{"compound": "Ag4TeF2", "space_group": "I4/mmm, no. 139", "method": "SevenNet-l3i5+D3(BJ) (machine-learned potential)", "volume per atom [A^3/atom]": 24.0}
{"compound": "Ca2CoCuO4", "space_group": "Immm", "system": "Immm order with 100% unlike pairs", "method": "DFT (PBEsol)", "net magnetic moment μ [Bohr magnetons per atom]": 0.35}
{"compound": "Pt-Au-Sn compound Pt2AuSn4", "space_group": "R-3m, no. 166", "method": "r²SCAN-L", "remark": "doubtful: it includes the strain energy of another functional's geometry", "formation energy [eV atom⁻¹]": -0.36}
{"compound": "iron cobalt boride (FeCoB2)", "space_group": "P21/m, no. 11", "system": "P21/m order with 40% unlike pairs", "method": "DFT (r2SCAN)", "net magnetic moment μ [Bohr magnetons per atom]": 0.27}
{"compound": "SbGa3S4Te2", "space_group": "Cm, no. 8", "method": "LMBJ", "calculated direct band gap [eV]": 1.350}
{"compound": "Ce-La-Cd-Pb compound CeLaCd3Pb3", "space_group": "P-4m2, no. 115", "method": "DFT (r2SCAN)", "formation energy [eV atom⁻¹]": -0.42}
{"compound": "CrRu2Ir6", "space_group": "C2/m", "system": "+1.6% biaxial strain in the (001) plane, other dimensions held", "method": "DFT (PBEsol)", "D(E) averaged from about 0.2 eV below to about 0.2 eV above EF [states/eV per atom]": 0.942, "strain energy per atom [meV per atom]": 17.99, "⟨σ∥⟩ (tension positive) [GPa]": 12.52}
{"compound": "hafnium iridium rhodium arsenide (Hf4IrRh3As4)", "space_group": "P-43m, no. 215", "method": "DFT (PBEsol)", "formation energy [eV atom⁻¹]": -0.96}
{"compound": "BaLi4As2", "space_group": "R-3m", "system": "on the lattice of BaLi4Sb2", "method": "hybrid DFT (HSE06)", "calculated direct band gap [eV]": 1.510, "mh* (harmonic average over directions) [m_0]": 0.355}
{"compound": "AgPAsN", "space_group": "C2", "method": "DFT (LDA)", "D(E) averaged from about 0.4 eV below to about 0.4 eV above EF [states/eV per atom]": 0.063}
{"compound": "tin antimonide (SnSb3)", "space_group": "Pmm2, no. 25", "method": "DFT (r2SCAN)", "density [g/cm3]": 6.551, "cell length a [Å]": 4.325, "length of lattice vector b [Å]": 6.052, "lattice constant c [Å]": 4.687, "d_min(Sn–any atom) [Å]": 2.925}
{"compound": "Sc2SeTe2", "space_group": "R3m, no. 160", "method": "r²SCAN+rVV10", "calculated direct band gap [eV]": 1.318}
{"compound": "HfO2", "space_group": "Pbca", "method": "DFT (LDA)", "mh* (harmonic average over directions) [m_0]": 1.681}
{"compound": "ScGe3O6H3", "space_group": "R3m, no. 160", "system": "at 1.5 GPa", "method": "PET-OMAD-S (machine-learned potential)", "volume per atom [A^3/atom]": 12.6}
{"compound": "In4Ga2P5As", "space_group": "P3m1", "method": "PET-MAD-S 1.6 (machine-learned potential)", "Voigt–Reuss–Hill shear modulus [GPa]": 34.02, "Hill Young's modulus EH [GPa]": 87.08, "second-order elastic constant C11 [GPa]": 115.0, "second-order elastic constant C12 [GPa]": 43.54, "second-order elastic constant C13 [GPa]": 35.43, "second-order elastic constant C33 [GPa]": 134.9}
{"compound": "Ba-Ag-Al compound BaAgAl3", "space_group": "I4mm, no. 107", "method": "PBEsol+U", "D(E) averaged from about 0.2 eV below to about 0.2 eV above EF [states/eV per atom]": 0.464}
{"compound": "vanadium fluoride (VF5)", "space_group": "P4/n, no. 85", "method": "PET-MAD-S 1.6+D3(BJ) (machine-learned potential)", "volume per atom [A^3/atom]": 13.4, "experiment": "VF5 (Pnma): volume = 14.16 Å³/atom (diffraction)"}
{"compound": "V-Cr-Mo compound V8CrMo3", "space_group": "C2/m, no. 12", "system": "+1.5% biaxial strain in the (100) plane, other dimensions held", "method": "DFT (r2SCAN)", "calculated band-gap energy [eV]": 0.00}
{"compound": "Sr-Pd-Cu-Zn compound Sr4PdCuZn2", "space_group": "P-6m2, no. 187", "method": "r²SCAN+D3(BJ)", "bulk modulus B [GPa]": 25}
{"compound": "scandium mercury antimonide (Sc2Hg3Sb4)", "space_group": "P-43m, no. 215", "system": "+3.6% uniaxial strain along [110], other dimensions held", "method": "revTPSS", "remark": "doubtful: the gap is so narrow that the bands may be inverted", "conduction-band effective mass [m_0]": 0.08}
{"compound": "titanium tin oxide (TiSn2O6)", "space_group": "P-31m, no. 162", "system": "P-31m order with 67% unlike pairs", "method": "DFT (r2SCAN)", "cell length a [Å]": 5.195, "lattice constant c [Å]": 4.360, "density [g/cm3]": 6.213, "average distance from each atom to its closest neighbor [Å]": 2.016}
{"compound": "titanium vanadium tin sulfide (TiVSnS6)", "space_group": "R3, no. 146", "method": "r²SCAN+rVV10", "D(E) averaged from about 0.2 eV below to about 0.2 eV above EF [states/eV per atom]": 0.309}
{"compound": "CsKNaSb", "space_group": "P-3m1", "method": "DFT (LDA)", "conduction-band effective mass [m_0]": 0.14}
{"compound": "AuCu2Ag", "space_group": "P4/mmm", "method": "hybrid DFT (HSE06)", "calculated band-gap energy [eV]": 0.00}
{"compound": "Al3InPSb3", "space_group": "R3m, no. 160", "method": "DFT (r2SCAN)", "formation energy [eV atom⁻¹]": -0.30}
{"compound": "Hg3CdS3Te", "space_group": "R3m, no. 160", "method": "DFT (PBEsol)", "second-order elastic constant C44 [GPa]": 12.51, "Poisson's ratio (Voigt–Reuss–Hill average)": 0.377, "vL (polycrystal) [km/s]": 3.210, "transverse elastic wave velocity in the polycrystal [km/s]": 1.428, "ΘD (elastic) [K]": 159.0}
{"compound": "SnCdSSe", "space_group": "P63mc, no. 186", "method": "hybrid DFT (HSE06)", "calculated band-gap energy [eV]": 0.92}
{"compound": "scheelite-type WSrO4", "method": "mBJ", "conduction-band effective mass [m_0]": 4.00}
{"compound": "zinc-blende CdS", "system": "+3% uniaxial strain along [110], other dimensions held", "method": "hybrid DFT (HSE06)", "conduction-band effective mass [m_0]": 0.16, "experiment": "unstrained CdS (P63mc): electron mass = 0.2 m_e (0 K)"}
{"compound": "magnesium tantalum nitride (Mg2TaN3)", "space_group": "Cmce, no. 64", "method": "PET-OMat-S (machine-learned potential)", "volume per atom [A^3/atom]": 13.1}
{"compound": "Cd-Mn-Pt compound Cd5MnPt6", "space_group": "Immm, no. 71", "method": "hybrid DFT (HSE06)", "D(E) averaged from about 0.4 eV below to about 0.4 eV above EF [states/eV per atom]": 0.206, "spin polarisation near the Fermi level [%]": -4.30, "largest local spin magnetic moment μ_spin [μB]": 4.487}
{"compound": "scandium vanadium tantalum oxide (ScVTa2O8)", "space_group": "P2, no. 3", "system": "+1.5% biaxial strain in the (001) plane", "method": "hybrid DFT (HSE06)", "calculated band-gap energy [eV]": 2.93}